{"formula": "rubidium thiocyanate", "sg": "R3m, no. 160", "xc": "r2SCAN", "net magnetization [μ_B/atom]": 0.00}
{"formula": "cubic perovskite CsCdBr3", "sg": "Pm-3m", "experimental value": "CsCdBr3 (P63/mmc): optical gap 4.1 eV (experimental value quoted from earlier work)", "xc": "HSE06", "computed minimum direct band gap [eV]": 2.42}
{"formula": "Nb3Co4B7", "sg": "Cmcm", "xc": "r2SCAN", "remark": "the magnetic order is undecided", "largest atom-resolved magnetic moment [Bohr magnetons]": 0.45, "spontaneous magnetization [T]": 0.12, "absolute spin polarisation at the Fermi level [%]": 6, "energy by which FM order is favored over the best competing order [meV per magnetic atom]": 0.0}
{"formula": "MnFeBeB", "sg": "Pmn21, no. 31", "xc": "r2SCAN", "D_calc [g/cc]": 6.20, "decomposition energy ΔEd (compound minus competing phases) [meV/atom]": 91, "atomization energy per atom [eV/atom]": 4.70, "density of states at the Fermi level [per eV per atom]": 0.25}
{"formula": "AgClF", "sg": "Cmmm", "xc": "r²SCANh", "D_calc [g/cc]": 4.46}
{"formula": "PbBi2O4Cl", "sg": "P4/mmm, no. 123", "xc": "HSE06+D3", "net magnetization [μ_B/atom]": 0.00}
{"formula": "CaBeVN3", "sg": "P21, no. 4", "xc": "r2SCAN", "average volume per atom [Å³/atom]": 11.3}
{"formula": "Li4SrP2", "sg": "R-3m, no. 166", "xc": "HSE06", "computed energy band gap [eV]": 1.64}
{"formula": "CoAlO3", "sg": "R3c, no. 161", "xc": "r2SCAN", "ΔEf [eV/atom]": -2.31}
{"formula": "CaAl2Se4", "sg": "I422, no. 97", "xc": "r²SCAN+rVV10", "D_calc [g/cc]": 3.91, "decomposition energy ΔEd (compound minus competing phases) [meV/atom]": 29, "atomization energy per atom [eV/atom]": 4.30}
{"formula": "NaBaPO4", "sg": "P3m1, no. 156", "xc": "PBE", "net magnetization [μ_B/atom]": 0.00}
{"formula": "Li2CaB2O5", "sg": "P21/m, no. 11", "xc": "r2SCAN", "net magnetization [μ_B/atom]": 0.00}
{"formula": "potassium azide", "sg": "C2/m, no. 12", "experimental value": "KN3 (I4/mcm): electronic permittivity 2.3", "xc": "r2SCAN", "electronic dielectric constant": 2.42, "lowest optical phonon frequency ω_opt(Γ) [cm⁻¹]": 120, "highest zone-centre phonon wavenumber with the longitudinal-optical (LO) correction [cm⁻¹]": 2231}
{"formula": "Pd5CdSe", "sg": "P4/mmm, no. 123", "xc": "r2SCAN", "bulk modulus [GPa]": 145}
{"formula": "Co3AsO6", "sg": "R3", "xc": "r²SCAN+U", "largest atom-resolved magnetic moment [Bohr magnetons]": 2.56, "spontaneous magnetization [T]": 0.00, "energy by which FM order is favored over the best competing order [meV per magnetic atom]": -6}
{"formula": "Sr2LuSbO6", "sg": "Fm-3m, no. 225", "xc": "r²SCANh", "ΔEf [eV/atom]": -2.92}